DFT results

crystal, space group, system, method, remark, result, measured
Ga2ZnCu, Cmcm, -3% biaxial strain in the (010) plane, HSE06, -, mean density of states in a window of roughly ±0.2 eV centred on EF 0.241 states/eV per atom; E(ε) − E(0) 11.34 meV per atom; mean in-plane stress σ∥ (positive = tensile) -3.888 GPa, -
C6H8N2O2, P21/c, -, HSE06+D3, -, minimum first-shell distance around O 1.286 Å; maximum first-shell bond length around oxygen 1.286 Å, -
In2KTlO2, Cm, at 4 GPa, HSE06, -, mean density of states in a window of roughly ±0.2 eV centred on EF 0.051 states/eV per atom, -
Zn3Mn2Zr, P4/mmm, "-3% biaxial strain in the (001) plane, other dimensions held", r2SCAN, -, average nearest-neighbour interatomic distance 2.637 Å; minimum first-shell distance around Zn 2.591 Å; maximum first-shell bond length around zinc 3.025 Å, -
AgI3, R-3m, at 1.5 GPa, HSE06, -, calculated band gap 0.88 eV, -
PdHf2Si2, C2/m, -, PBEsol, -, ΔHf -0.93 eV per atom, -
TaNbMo12, R-3, -0.75% biaxial strain in the (0001) plane, SevenNet-l3i5 (machine-learned potential), -, E(ε) − E(0) 1.232 meV per atom; mean in-plane stress σ∥ (positive = tensile) -1.672 GPa, -
Ta5Sb, Cmmm, -, SevenNet-l3i5 (machine-learned potential), -, total-energy difference E − E_P2/m 0.00 meV per atom, -
W2CuLa2Sr2O12, R-3m, -, r2SCAN, -, ΔHf -2.85 eV per atom, -
ordered In0.4Sc0.6N, R3m, -, r2SCAN, -, electron effective mass 0.25 m_e, -
C52H46S4, P-1, -, rVV10, -, ΔHf -0.05 eV per atom, -
Fe5CoRh2, I4/mmm, -, rMS-RPBEl, -, mean density of states in a window of roughly ±0.2 eV centred on EF 0.459 states/eV per atom; electron spin polarization in an energy window around EF -49.21 %; largest on-site spin moment 3.036 Bohr magnetons, -
PbCd3Te4, Pm-3m, -, vdW-DF2, -, mean density of states in a window of roughly ±0.2 eV centred on EF 0.512 states/eV per atom, -
Pb3AsClBr2, P4/mmm, -, r2SCAN, -, volume 32.7 Å^3/atom, -
BiFe2CaO6, R3, no spin, PBEsol, -, volume 10.3 Å^3/atom, -
IrSnVS6, Cm, -, HSE06+D3(BJ), -, calculated band gap 0.91 eV, -
Al3In2N3P2, R3m, -, MS0, -, ΔHf -0.42 eV per atom, -
Mn4YLaSi4, Cmmm, -, PBEsol, -, mean density of states in a window of roughly ±0.2 eV centred on EF 0.559 states/eV per atom; electron spin polarization in an energy window around EF -9.89 %; modulus of rigidity (Hill average) 72.19 GPa; Hill Young's modulus EH 183.2 GPa; largest on-site spin moment 1.775 Bohr magnetons; VRH Poisson's ratio 0.269, -
L12 Fe3Ga, Pm-3m, -, PBEsol, -, mean density of states in a window of roughly ±0.2 eV centred on EF 0.560 states/eV per atom; mean magnitude of the group velocity on the Fermi surface 2.665 10⁵ m/s; electron spin polarization in an energy window around EF -5.02 %; largest on-site spin moment 2.307 Bohr magnetons, Fe3Ga (Fm-3m): ordered moment = 1.7 μB (for Fe)
cesium hydrogen fluoride, P63/mmc, -, r2SCAN, -, electron effective mass 0.58 m_e, -
Pb2HfBaO6, P4mm, -, PBEsol, -, volume 14.9 Å^3/atom, -
CuInBaS3, Cmcm, -, PBEsol, -, volume 21.4 Å^3/atom, -
ordered Cd0.5Hg0.5Se0.25Te0.75, R-3m, -, PET-MAD-S 1.6 (machine-learned potential), -, volume 27.2 Å^3/atom, -
Pt4Mg2B, Cmmm, at 9 GPa, WC, -, calculated band gap 0.00 eV, -
CuMoF6, P-3, -, r2SCAN, doubtful: it includes the strain energy of another functional's geometry, E − E(R-3 ordering) 173.3 meV per atom, -
Pd3Si4, C2/m, -, SevenNet-l3i5 (machine-learned potential), -, minimum optical phonon frequency ω_min at the Γ point (imaginary modes negative) 69.56 1/cm, -
carbon diselenide, Cmce, -, GW (G₀W₀@r2SCAN), -, calculated band gap 4.66 eV, -
C16H4I4P4, P-1, at 1.5 GPa, r2SCAN+D3(BJ), -, volume 15.5 Å^3/atom, -
hafnium(III) nitride, P63/mmc, started as P63/mmc, GW (G₀W₀@PBE), -, calculated band gap 0.00 eV, "HfN (Fm-3m): band gap = 0 eV (a metal, no gap)"
WHfN2, P-6, +1.6% biaxial strain in the (10-10) plane, PBEsol, -, mean density of states in a window of roughly ±0.4 eV centred on EF 0.175 states/eV per atom; E(ε) − E(0) 10.50 meV per atom; mean in-plane stress σ∥ (positive = tensile) 9.182 GPa, -
Co5Hf, F-43m, -, HSE06, -, volume 13.2 Å^3/atom, -
WPd4, I4/m, on the lattice of WNi4, HSE06, -, mean density of states in a window of roughly ±0.2 eV centred on EF 0.470 states/eV per atom, -